First-principles data

θ-Ni2Si (P63/mmc) / r2SCAN / mean density of states in a window of roughly ±0.2 eV centred on EF: 0.550 states/eV per atom
MoPt2-type VPt2 (Immm), +2.4% biaxial strain in the (100) plane, other dimensions held / LAK / mean density of states in a window of roughly ±0.2 eV centred on EF: 0.652 states/eV per atom / Fermi velocity averaged over the Fermi surface: 5.014 10⁵ m/s
B1 cadmium oxide, under 12 GPa pressure / PBEsol (remark: doubtful) / mean density of states in a window of roughly ±0.2 eV centred on EF: 0.036 states/eV per atom
B2 ScAg / PBE / mean density of states in a window of roughly ±0.2 eV centred on EF: 0.861 states/eV per atom / Fermi velocity averaged over the Fermi surface: 4.309 10⁵ m/s / GH: 33.66 GPa / Young's modulus E in the Hill approximation: 88.75 GPa / second-order elastic constant C11: 111.0 GPa / second-order elastic constant C12: 66.50 GPa
γ-TiCu (P4/nmm), +1.5% uniaxial strain along [110], other dimensions held / revTPSS / mean density of states in a window of roughly ±0.2 eV centred on EF: 0.621 states/eV per atom / Fermi velocity averaged over the Fermi surface: 3.739 10⁵ m/s
ZrIr (Pm-3m) / rVV10 (remark: doubtful) / mean density of states in a window of roughly ±0.2 eV centred on EF: 1.078 states/eV per atom / Fermi velocity averaged over the Fermi surface: 4.849 10⁵ m/s
MgAl2CGe (P3m1, trigonal), under 1.5 GPa pressure / WC / mean density of states in a window of roughly ±0.2 eV centred on EF: 0.163 states/eV per atom
Ge2P2Te, ultrathin sheet, isotropic in-plane strain of -2.4% / r2SCAN+D3(BJ) / mean density of states in a window of roughly ±0.2 eV centred on EF: 0.334 states/eV per atom / strain energy: 15.70 meV atom⁻¹ / mean normal membrane stress (tension positive): -4.856 N/m
Ti5AlSiC3 (R3m) / r2SCAN / mean density of states in a window of roughly ±0.2 eV centred on EF: 0.328 states/eV per atom
α-Ta2C (P-3m1), +2% biaxial strain in the (0001) plane, other dimensions held / PBEsol / mean density of states in a window of roughly ±0.2 eV centred on EF: 0.250 states/eV per atom / Fermi velocity averaged over the Fermi surface: 3.952 10⁵ m/s / strain energy: 20.58 meV atom⁻¹ / direction-averaged in-plane stress σip (positive for tension): 12.08 GPa
TaSn2S6 (P-3m1, trigonal) / r2SCAN / mean density of states in a window of roughly ±0.2 eV centred on EF: 0.231 states/eV per atom
MgLa6Si (P4/mmm, tetragonal) / r2SCAN / mean density of states in a window of roughly ±0.2 eV centred on EF: 1.337 states/eV per atom
MnPtSb (F-43m, cubic) / revPBE / mean density of states in a window of roughly ±0.2 eV centred on EF: 0.310 states/eV per atom / Fermi velocity averaged over the Fermi surface: 7.065 10⁵ m/s / spin polarization near the Fermi level: 60.55 % / largest single-site spin moment (m_max): 3.862 μ_B [observed: ordered moment = 4.02 μB (for Mn, XMCD sum rules)]
HfTiNbRuN4 (P2/m, monoclinic) / PBE / mean density of states in a window of roughly ±0.2 eV centred on EF: 0.790 states/eV per atom
ZrTaGe2Si2 (C2, monoclinic) / PBE / mean density of states in a window of roughly ±0.2 eV centred on EF: 0.278 states/eV per atom
Ag2In2Bi (Cm), on the lattice of Ag2In2Sn / AM05 (remark: doubtful: the k-mesh, or the interpolation on it, may be too coarse) / mean density of states in a window of roughly ±0.2 eV centred on EF: 0.357 states/eV per atom
CaZrCd4Sb4 (P2/m, monoclinic), -1.5% (001) biaxial strain, out-of-plane dimension fixed / PBEsol (remark: doubtful) / mean density of states in a window of roughly ±0.2 eV centred on EF: 0.356 states/eV per atom
TiAl3N4 (Pm-3m, cubic) / PBEsol / mean density of states in a window of roughly ±0.2 eV centred on EF: 0.167 states/eV per atom
CaHfAs2 (R-3m, rhombohedral) / PBEsol / mean density of states in a window of roughly ±0.2 eV centred on EF: 0.160 states/eV per atom / Fermi velocity averaged over the Fermi surface: 6.402 10⁵ m/s
Ag4Rh2HgSi (R3m, rhombohedral), at the lattice parameters of Li4Rh2HgSi / LDA / mean density of states in a window of roughly ±0.2 eV centred on EF: 0.429 states/eV per atom
TiNiSi (P-62m, hexagonal), at the lattice parameters of TiNiGa / PBEsol / mean density of states in a window of roughly ±0.2 eV centred on EF: 0.910 states/eV per atom
NiFe (Pm-3m, cubic) / LDA (VWN) / mean density of states in a window of roughly ±0.2 eV centred on EF: 1.623 states/eV per atom / Fermi velocity averaged over the Fermi surface: 2.304 10⁵ m/s / spin polarization near the Fermi level: -83.35 % / largest single-site spin moment (m_max): 2.620 μ_B [observed: Fe0.5Ni0.5 (alloy, Fm-3m): ordered moment = 2.6 μB (for Fe, neutron diffraction and magnetometry)]
AuIn2 (Fm-3m, cubic) / r2SCAN+D4 / mean density of states in a window of roughly ±0.2 eV centred on EF: 0.332 states/eV per atom / Fermi velocity averaged over the Fermi surface: 11.97 10⁵ m/s / GH: 22.90 GPa / Young's modulus E in the Hill approximation: 62.17 GPa / second-order elastic constant C11: 97.49 GPa / second-order elastic constant C12: 60.20 GPa
ZrCrCSi (R3m, rhombohedral), under 6 GPa pressure / PBE (remark: doubtful) / mean density of states in a window of roughly ±0.2 eV centred on EF: 0.493 states/eV per atom
Nd2Se3 (neodymium(III) selenide) (P-3m1, trigonal) / PBEsol / mean density of states in a window of roughly ±0.2 eV centred on EF: 3.453 states/eV per atom / spin polarization near the Fermi level: 99.99 % / largest single-site spin moment (m_max): 2.953 μ_B
AuAgPb3 (C2) / LDA / mean density of states in a window of roughly ±0.2 eV centred on EF: 0.433 states/eV per atom
LuRu3B2 (P6/mmm, hexagonal), biaxially strained by -3% in the (0001) plane / r2SCAN / mean density of states in a window of roughly ±0.2 eV centred on EF: 0.579 states/eV per atom / strain energy: 38.66 meV atom⁻¹ / direction-averaged in-plane stress σip (positive for tension): -16.43 GPa
IrCu5 (R-3m, rhombohedral) / PBE / mean density of states in a window of roughly ±0.2 eV centred on EF: 0.582 states/eV per atom
WVS4 (P-6m2) / PBE+D3(BJ) / mean density of states in a window of roughly ±0.2 eV centred on EF: 0.312 states/eV per atom / spin polarization near the Fermi level: -36.20 % / largest single-site spin moment (m_max): 0.678 μ_B
Au3CdSn (P3m1, trigonal), strained +2.4% in shear between [11-20] and [0001] / PBEsol / mean density of states in a window of roughly ±0.2 eV centred on EF: 0.287 states/eV per atom / strain energy: 0.996 meV atom⁻¹ / shear stress τ: 0.608 GPa
GeSiBi2Cl2 (Pmm2, orthorhombic) / PBE+D3(BJ) (remark: doubtful) / mean density of states in a window of roughly ±0.2 eV centred on EF: 0.349 states/eV per atom
In2PSb (R3m, rhombohedral) / r2SCAN (remark: doubtful) / mean density of states in a window of roughly ±0.2 eV centred on EF: 0.023 states/eV per atom